DFT results

According to PET-MAD-S 1.6+D3(BJ) (machine-learned potential), C6H22F4N2Sn in P-1 has a volume per atom of 8.5 A^3/atom.
According to PBEsol, SnGe2SiSe8 in P-4 (-0.5% biaxial strain in the (100) plane) has a volume per atom of 27.3 A^3/atom.
At the GAM level, Ti2Ni2SiGe in P21/m (at 8 GPa) shows a volume per atom of 12.6 A^3/atom.
At the PBEsol level, Y2ScTiO6 in R-3 shows a volume per atom of 12.1 A^3/atom.
According to EAM (force field), TaCoNi2 in Amm2 has a volume per atom of 12.0 A^3/atom.
According to PBEsol, Ba4Mg3Cu in P4/mmm has a volume per atom of 36.2 A^3/atom.
Experimentally, ZnS (R3m) has a volume of 19.85 Å³/atom (15-layer polytype, diffraction). According to optPBE-vdW, 15R-ZnS has a volume per atom of 20.4 A^3/atom.
According to r²SCAN+rVV10, Ga2B2N3Sb in P3m1 has a volume per atom of 13.6 A^3/atom.
At the r2SCAN level, ordered GaAs0.2Sb0.8 in I-4 (+0.75% biaxial strain parallel to (110)) shows a volume per atom of 27.8 A^3/atom.
In experiments on LaAs (Fm-3m), the volume is 28.72 Å³/atom (diffraction). At the PBEsol level, LaAs in Pm-3m shows a volume per atom of 25.1 A^3/atom.
At the r2SCAN level, NiAgIn4 in P4/mmm shows a volume per atom of 21.7 A^3/atom.
According to BEEF-vdW, PdAgCuSe4 in Imma has a volume per atom of 22.8 A^3/atom.
At the HSE06 level, AgCu2In5 in Cm (-2.4% biaxial strain parallel to (001)) shows a volume per atom of 20.6 A^3/atom.
According to r2SCAN, Nb12MoW3 in I4/mmm has a volume per atom of 17.3 A^3/atom.
At the r2SCAN level, La2P in I4/mmm shows a volume per atom of 27.4 A^3/atom.
According to SevenNet-0 (machine-learned potential), Sc4Ru in R-3m has a volume per atom of 21.1 A^3/atom.